Simulation summary

With HSE, we obtain for NiGaGe (P4/nmm) a theoretical E_g of 0.00 eV.

With HSEsol, we obtain for Cu2SiSe3 (Imm2) (remark: doubtful) a theoretical E_g of 0.60 eV.

Calculations on ordered Mg0.4Hg0.2Zn0.4Se (R3m) with HSE yield a theoretical E_g of 1.55 eV.

Experiment gives unstrained AlN (zinc blende, F-43m) a band gap of 5.34 eV (indirect). Calculations on AlN (F-43m) (biaxial ε_∥ = +1.5%, (001) plane) with r²SCAN yield a theoretical E_g of 3.75 eV.

In experiments on AgAlS2 (I-42d), the band gap is 3.19 eV (the energy of the direct band-edge exciton, at 300 K, by thermoreflectance spectroscopy, on a single crystal). With GLLB-SC, we obtain for AgAlS2 (P3m1) (biaxial ε_∥ = -1.6%, (11-20) plane) a theoretical E_g of 3.36 eV.

Calculations on BaHSBr (P63mc) (on the lattice of BaHSI) with HSE yield a theoretical E_g of 4.93 eV.

With r2SCAN+rVV10, we obtain for FrAlS2 (C2/c) (at the lattice parameters of FrGaS2) a theoretical E_g of 3.77 eV.

With DFT-LDA, we obtain for HfZrPd4 (F-43m) a theoretical E_g of 0.00 eV.